InAl₃P₃As in Pmm2
functional: evGW@r²SCAN
calculated widest gap near the Fermi level: 2.135 eV
calculated gap between filled and empty levels: 2.135 eV

HfIrAl5 in P4/mmm, Ti substituting for Hf, 1 in 4
functional: HSE
density of states within about 0.4 eV of the Fermi level: 0.273 states/eV per atom

TaVO₅ in Pnma, Ru_V center, 1/4 substitution
functional: GW (G0W0@r²SCAN)
calculated gap between filled and empty levels: 1.097 eV

LiSrBi in Pnma
functional: r²SCAN+D4
calculated band gap: 0.95 eV

InAl₄P₂As₃ in Cm
functional: SCAN+rVV10
hole mass (harmonic mean over directions): 0.298 m_e

Mg3SnSTe2Se in Cm
functional: GGA-PBEsol
volume: 23.9 Å³/atom

CaMg6Cu6 in C2/m, neutral Cu vacancy (site 2 of 2), 26-atom cell
functional: r²SCAN+D3(BJ)
density of states within about 0.4 eV of the Fermi level: 0.409 states/eV per atom

GeSi3C in R-3m, neutral C-on-Ge antisite, 40-atom cell, from the pure elements
functional: MS0
remark: doubtful: it includes the strain energy of another functional's geometry
formation energy: 4.70 eV

Al₆N₂P₃As in Cm
functional: GGA-PBEsol
remark: doubtful: the gap is so narrow that the bands may be inverted
electron effective mass: 0.16 m_e

InGa3Al4P8 in R3m, Pb substituting for Al (site 2 of 4), 1 in 12
functional: GGA-PBEsol
remark: doubtful
net spin moment of the cell: 0.234 μB
largest spin moment on one atom: 0.027 μB

wurtzite MgSe in P6₃mc, Cr_Mg center, 1/24 substitution
functional: HSE
calculated widest gap near the Fermi level: 2.270 eV
calculated gap between filled and empty levels: 2.270 eV
net spin moment of the cell: 4 μB
largest spin moment on one atom: 3.633 μB
experimental value: undoped MgSe (zincblende, F-43m): band gap 4.0 eV

Pt₂Si₃ in P6₃/mmc, Pb_Pt center, 25% Pb substitution
functional: OFR2
density of states within about 0.4 eV of the Fermi level: 0.301 states/eV per atom

BaPtAs₂O₈ in C2/m
functional: HSE
lattice constant a: 8.227 Å
lattice constant b: 5.419 Å
lattice constant c: 7.912 Å

Zr4Co7Ge3Si3 in R3m, neutral Co vacancy (12-fold site), 34-atom cell
functional: BEEF-vdW
remark: doubtful: the average over energy may be far from the value at the Fermi level itself, and can even change the other way
density of states within about 0.4 eV of the Fermi level: 0.554 states/eV per atom

D03 Fe₃Si
functional: GGA-PBEsol
density of states within about 0.4 eV of the Fermi level: 0.925 states/eV per atom
spin polarisation near the Fermi level: 19.74 %
largest spin moment on one atom: 2.485 μB
experimental value: ordered moment 1.2 μB (for Fe)

Pt₃Zn₂(101̄1) slab in R3̄m, 7.3 Å slab
functional: r²SCAN
calculated band gap: 0.00 eV

Ru₄FeAl₅ in P4/mmm, Al_Ru⁰ center (8-fold site), cell size N_atoms = 40
functional: GGA-PBEsol
remark: doubtful
density of states within about 0.4 eV of the Fermi level: 0.682 states/eV per atom
net spin moment of the cell: 5.265 μB

Li2Cu2TeO6 in C2/m, neutral Xe interstitial, 33-atom cell, from the pure elements
functional: HSE
remark: doubtful: it includes the strain energy of another functional's geometry
formation energy: 7.17 eV

Zn₈SSe₇ in Cm, v_Se⁰ center (site 5 of 5), cell size N_atoms = 32
functional: DFT-LDA
remark: doubtful: the k-points may have missed a band edge, or a crossing of bands
calculated widest gap near the Fermi level: 1.438 eV
calculated gap between filled and empty levels: 1.438 eV

Ni₃Cu₂Ga(100) slab in Cmmm, 3.7 Å slab
functional: HSE
remark: doubtful: it includes the strain energy of another functional's geometry
surface energy: 1.77 J/m2

AgIn₂Te₃I in Cm
functional: r²SCAN
lattice constant a: 14.86 Å
lattice constant b: 4.474 Å
lattice constant c: 8.001 Å
β of the conventional cell: 99.46 °

PtNiCu₆(010) slab in C2/m, 3.6 Å slab
functional: r²SCAN
mean distance to the nearest neighbour: 2.428 Å
distance between the film's outermost nuclei: 1.893 Å
shortest distance between two atoms: 2.402 Å

Mg₇In₄Sn in P3̄m1, v_In⁰ center (site 1 of 2), 48-atom simulation cell, with respect to the elemental phases
functional: mBEEF
remark: doubtful: it includes the strain energy of another functional's geometry
formation energy: 1.12 eV

NaO₂Cl(110) slab in C2/c, 12.9 Å slab
functional: r²SCAN
ionization potential: 5.05 eV